First-principles data

r2SCAN+D3(BJ) predicts that tetradymite-type Sb2SeTe2 (-3% biaxial strain in the (11-20) plane) has a volume of 29.5 A^3/atom. In the lab, unstrained Sb2SeTe2 (R-3m) shows a volume of 30.32 Å³/atom (302 K, diffraction). r2SCAN gives rhombohedral InAl4N2P3 (space group R3m) a volume of 17.2 A^3/atom. r2SCAN+D3(BJ) gives trigonal Se a volume of 27.0 A^3/atom. When Se (P3221) is measured, the volume is 27.10 Å³/atom (diffraction). PBEsol predicts that tetragonal Pb3ZrTi2O9 (space group P4/mmm) (at 1.5 GPa) has a volume of 12.7 A^3/atom. LDA predicts that Fe4IrGa5 (space group P4/mmm) has a volume of 11.7 A^3/atom. rev-vdW-DF2 gives orthorhombic ordered CdSe0.5Te0.5 (space group Pmmn) a volume of 25.8 A^3/atom. mBEEF predicts that monoclinic LiAs3O8 (space group C2/m) (remark: doubtful: it relaxed to a cell whose proportions differ from the given one's by over 8%) has a volume of 12.6 A^3/atom. HISS predicts that rhombohedral AgNi2IO6 (space group R3) (+1% biaxial strain in the (0001) plane) (remark: not the ground state) has a volume of 11.6 A^3/atom. rev-vdW-DF2 gives monoclinic ordered PtS1.5Te0.5 (space group C2/m) a volume of 21.1 A^3/atom. PBEsol predicts that rock-salt SnSe (space group Fm-3m) (+0.75% biaxial strain in the (111) plane) has a volume of 26.5 A^3/atom. In experiments on unstrained SnSe (Fm-3m), the volume is 27.27 Å³/atom (diffraction). r2SCAN predicts that tetragonal SrNi2P2 (space group I4/mmm) has a volume of 16.8 A^3/atom. LDA predicts that purple plague (AuAl2) (space group Fm-3m) (+2% biaxial strain in the (111) plane) has a volume of 18.1 A^3/atom. Experiment gives unstrained AuAl2 (Fm-3m) a volume of 18.00 Å³/atom (diffraction). HSE06 gives Ca2Ti2SnO8 (space group C2/m) (-3% uniaxial strain along [001]) a volume of 12.7 A^3/atom. r2SCAN predicts that orthorhombic V6MnCo (space group Cmmm) (at 10 GPa) has a volume of 11.7 A^3/atom. HSE06+D3 gives triclinic C18H14O2Se2 (space group P-1) (-1.5% biaxial strain in the (001) plane) a volume of 10.8 A^3/atom. PBEsol gives CdZnSe2 (space group P3m1) (-1.2% biaxial strain in the (0001) plane) a volume of 24.9 A^3/atom. r2SCAN predicts that tetragonal Ta2CrMo (space group P4/mmm) has a volume of 15.7 A^3/atom. PET-OMAD-S (machine-learned potential) predicts that tetragonal Nb8Ga (space group I4/mmm) has a volume of 17.3 A^3/atom. HSE06 predicts that rhombohedral RbK2Cu3Sb2 (space group R-3m) has a volume of 29.9 A^3/atom. r2SCAN+D3(BJ)-ATM gives tetragonal RuPd8 (space group I4/mmm) a volume of 14.8 A^3/atom. BEEF-vdW gives orthorhombic V2Pt3 (space group Immm) (at 1.5 GPa) a volume of 14.6 A^3/atom. r2SCAN predicts that SnGe5SeTe5 (space group Cm) (+3% uniaxial strain along [001]) (remark: doubtful: the cells may differ in a second way, such as a distortion that only some of them made, so their differences needn't come from the stated change) has a volume of 27.5 A^3/atom. r2SCAN gives orthorhombic Sb2Al3PAs4 (space group Imm2) a volume of 26.3 A^3/atom. r2SCAN gives tetragonal Ti3Mo2Al (space group P4/mmm) a volume of 16.0 A^3/atom.